First-principles data

At the r²SCAN level, Rb4AuICl2 (P2/m) shows a static dielectric constant of 5.3.
According to GGA-PBEsol, Hf3SnO8 (P-43m) has a static dielectric constant of 34.3. Experiment gives Hf3SnO8 (alloy, Pbcn) a static permittivity of 13 (dielectric measurement).
At the r²SCAN level, Mg2ZnCd2S5 (Imm2) shows a static dielectric constant of 7.8.
According to r²SCAN, MgLi2SiSe4 (Pmn21) has a static dielectric constant of 6.8.